Simulation summary

bcc Fe (Im-3m), at 2 GPa | GGA-PBE | net moment: 2.22 μB per atom [experiment: Fe (Im-3m) at ambient pressure: saturation moment per atom = 2.22 μB (from saturation magnetisation)]
GaAlBi2 (P-4m2) | GGA-PBE | lattice constant a: 4.566 Å | lattice constant c: 6.421 Å | density: 6.383 g/cm³ | mean distance to the nearest neighbour: 2.790 Å | shortest distance from Al to its first shell of neighbours: 2.789 Å | longest distance from Al to its first shell of neighbours: 2.789 Å
CuBiO2 (R-3m, no. 166) | MACE-MPA-0 (machine-learned potential) (remark: without LO-TO splitting) | top optical phonon: 331 cm⁻¹
Hf5C2N3 (C2/m, no. 12), -4.5% biaxial strain parallel to (001) | GGA-PBE | longest distance from C to its first shell of neighbours: 2.300 Å | strain normal to the (001) plane: 2.675 %
Cs2Zn3N2Te (P6/mmm) | GGA-PBE | density: 4.082 g/cm³ | mean distance to the nearest neighbour: 2.502 Å | lattice constant a: 6.407 Å | lattice constant c: 7.065 Å | mean distance from the Te site to its 6 nearest neighbours: 3.699 Å
TaNb2N3 (C2/m, no. 12) | LAK | density of states within about 0.4 eV of the Fermi level: 0.355 states/eV per atom
HgZnSiSe2S2 (P-4, no. 81), -1.5% biaxial strain parallel to (110) | GGA-PBEsol | mean electron mass: 0.17 electron masses
HfSn3O8 (Cmmm, no. 65) | GGA-PBEsol | hole mass (harmonic mean over directions): 1.002 m_e
TiSn3S8 (R-3m, no. 166), uniaxial [11-20] strain of +3% | LDA | volume: 21.7 Å³ per atom
antifluorite magnesium plumbide | PW91 | lowest optical phonon at the zone centre (negative if imaginary): 157.8 cm⁻¹
ordered Si0.5Sn0.5 (Pmma, no. 51) | LDA | bulk modulus: 63 GPa
hexagonal zinc telluride (P63mc, no. 186) | GGA-PBEsol | volume: 28.0 Å³ per atom [experiment: volume = 27.59 Å³/atom (diffraction)]